{"compound": "NiGeP3", "space_group": "Cc, No. 9", "system": "(010)-oriented surface, 10.6 Å film", "method": "PBEsol+DMFT", "largest long-lived d-shell local moment in the paramagnetic state [μB]": 0.050, "max. d-shell μ_inst [μB]": 1.020, "quasi-particle mass in units of the bare band mass": 1.098}
{"compound": "Hf2NbGe", "space_group": "P4/mmm, No. 123", "system": "(110)-oriented surface, 7.4 Å film", "method": "vdW-DF3-opt2", "work function [eV]": 4.56}
{"compound": "Pb2CdSe3", "space_group": "P-3m1, No. 164", "system": "(10-10)-oriented surface, 3.6 Å film", "method": "PBEsol", "ionization energy [eV]": 4.47}
{"compound": "Sr2GaNbO6", "space_group": "I4/m", "system": "(100) surface, 5.5 Å film", "method": "HSE06", "calculated smallest valence-to-conduction band gap at the same k-point [eV]": 4.868, "measured": "bulk Sr2GaNbO6 (I4/m): band gap = 3.8 eV (powder, diffuse reflectance)"}
{"compound": "Zn4Se3Te", "space_group": "I-42m, No. 121", "method": "PBEsol", "bulk modulus B [GPa]": 62}
{"compound": "hexagonal GST-147", "system": "Nb_Sb center (site 2 of 2), 1 in 16", "method": "r2SCAN", "remark": "doubtful: it includes the strain energy of another functional's geometry", "ΔE_sub [eV]": -0.32}
{"compound": "MgLaSn", "space_group": "P31m, No. 157", "system": "V_Sn^0 center (next to 3 La and 6 Mg), 27-atom cell, from the pure elements", "method": "r2SCAN", "formation energy [eV]": 2.02}
{"compound": "Fe2AlCd11", "space_group": "Cm, No. 8", "method": "PBEsol+DMFT", "calculated band gap E_g [eV]": 0.00}